DFT results

compound  measured  functional  theoretical band gap E_g [eV]
PbFCl-type BaFBr  optical gap = 7.6 eV (excitation spectrum threshold)  HSEsol  5.9